Calculated properties

1. CdSnSi₂O₆ in C2/c, under biaxial strain of -1.2% in the (001) plane: optB88-vdW computed minimum direct energy gap 3.268 eV
2. HP3-SiS₂: GLLB-SC computed minimum direct energy gap 5.136 eV
3. ZrSe₂ in Pa-3: GFN1-xTB (tight binding) computed minimum direct energy gap 0.189 eV [observed: ZrSe2 (P-3m1): smallest direct gap 1.61 eV]
4. SiO2 in Pccn: HSE06@PBE computed minimum direct energy gap 7.557 eV [observed: SiO2 (P42/mnm): optical gap 8.75 eV (single crystal, 290 K, optical absorption threshold)]
5. SnGeSi₂O₈ in Immm, uniaxially strained by +2% along [100]: PBE+D3 computed minimum direct energy gap 2.453 eV
6. Pb₅Zr₃Ti₂O₁₅ in R3m: DFT (LDA) computed minimum direct energy gap 2.648 eV
7. wurtzite ZnS in P63mc: optB88-vdW computed minimum direct energy gap 2.151 eV [observed: band gap 3.91 eV (2H, 2 K, gap at Gamma)]
8. CdCl2 in Pnnm, on the lattice of CaCl2: revPBE computed minimum direct energy gap 2.317 eV [observed: unstrained CdCl2 (R-3m): band gap 6.4 eV (single crystal, near-normal-incidence reflectance)]
9. SeI₂ in P4₂/mnm: HSE06@PBE computed minimum direct energy gap 1.741 eV
10. GeSiO₄ in Cmmm, under biaxial strain of +1.5% in the (001) plane: DFT (PBE) computed minimum direct energy gap 2.443 eV
11. HfMoO₅ in C2, under an applied pressure of 8 GPa: PBE0@PBE computed minimum direct energy gap 4.518 eV
12. wurtzite LiBr: HSE06@PBE computed minimum direct energy gap 6.066 eV [observed: LiBr (NaCl structure, Fm-3m): band gap 7.95 eV]
13. InS, ultrathin sheet, in-plane εxx = εyy = +0.8%: DFT (PBEsol) computed minimum direct energy gap 1.890 eV
14. CaSn₃O₄, ultrathin sheet, in-plane εxx = εyy = +2%: HSE06@PBE computed minimum direct energy gap 2.794 eV
15. orthorhombic SiSe₂, under biaxial strain of +0.75% in the (001) plane: HSE06@PBE computed minimum direct energy gap 2.887 eV
16. rock salt PbSe in Fm-3m, (001) plane strained biaxially by +1.6%, remaining dimensions unchanged: GW (G₀W₀@PBE) computed minimum direct energy gap 0.852 eV [observed: unstrained PbSe (rocksalt, Fm-3m): smallest direct gap 0.29 eV (300 K, direct)]